hexagonal Ta2Hf (space group No. 187) (in the HfZr2 lattice) was studied in HSE06 hybrid DFT, where its calculated bandgap equals 0.0 eV.
Within HSE06 hybrid DFT, tetragonal IrPO4 (space group No. 109) is found to have a calculated bandgap of 2.4 eV.
Within HSE06 hybrid DFT, orthorhombic AlGa3P3Sb (space group No. 38) (in the Ga3AlAs3Sb lattice) is found to have a calculated bandgap of 0.9 eV.
trigonal PtAgNaCl6 (space group No. 149) was studied in TASK, where its calculated bandgap equals 1.5 eV.
monoclinic AgLaCaS3 (space group No. 11) was studied in HISS+SOC, where its calculated bandgap equals 2.4 eV.
Ti2Al (space group Cmcm) was studied in HSE06 hybrid DFT, where its calculated bandgap equals 0.0 eV.
Within HSE12, triclinic AgTeO (space group No. 1) (-3% equibiaxial strain in (001)) is found to have a calculated bandgap of 1.1 eV.
Within HSE06+D3, tetragonal OsO4 (space group No. 121) (pressurized to 4 GPa) is found to have a calculated bandgap of 4.3 eV.
cubic Rh6Zr2B (space group No. 225) was studied in HISS, where its calculated bandgap equals 0.0 eV.
Within HSE06 hybrid DFT, LiAuH2 (space group R-3m) (-1% uniaxial strain along [11-20]) is found to have a calculated bandgap of 0.9 eV.
rhombohedral TiNBr (space group No. 166) was studied in optB88-vdW, where its calculated bandgap equals 0.6 eV.
Within AM05, TiCu4 (space group I4/m) is found to have a calculated bandgap of 0.0 eV.
Within HSE06+D3(BJ), orthorhombic As2O3 (space group No. 62) is found to have a calculated bandgap of 3.4 eV. As measured, As2O3 (phase not stated) has a band gap of 4.0 eV (approximate value).
hexagonal CdMg2BN3 (space group No. 194) was studied in B3LYP, where its calculated bandgap equals 1.2 eV.
Within r2SCAN meta-GGA, PdAu3 (space group I4/mmm) is found to have a calculated bandgap of 0.0 eV.
Within GGA-PBEsol, BaSrAg2As2 (space group P-3m1) is found to have a calculated bandgap of 0.0 eV.
orthorhombic Ta2AsP (space group No. 26) was studied in r2SCAN meta-GGA, where its calculated bandgap equals 0.0 eV.
trigonal ZrIn2F6 (space group No. 164) (-1.2% equibiaxial strain in (0001)) was studied in rVV10, where its calculated bandgap equals 3.4 eV.
C2H6Zn (space group P21/c) (at 1.5 GPa) was studied in DSH, where its calculated bandgap equals 6.9 eV.
Within r²SCAN+D4, orthorhombic CdAg2SiS4 (space group No. 31) ((010) biaxial strain, ε∥ = +1.6%, ε⊥ = 0) is found to have a calculated bandgap of 1.5 eV. In the lab, unstrained CdAg2SiS4 (Pmn21) shows a band gap of 2.56 eV (powder, diffuse reflectance).
Within HSEsol+SOC, tetragonal ZnSc2Mg (space group No. 99) is found to have a calculated bandgap of 0.0 eV.
trigonal Sr3As2 (space group No. 164) was studied in HSE06 hybrid DFT (remark: doubtful: it relaxed to a cell whose proportions differ from the given one's by over 8%), where its calculated bandgap equals 1.7 eV.
Within r2SCAN meta-GGA, orthorhombic Mo2Nb3 (space group No. 69) is found to have a calculated bandgap of 0.0 eV.
Within DFT-LDA, hexagonal Cu2W (space group No. 191) is found to have a calculated bandgap of 0.0 eV.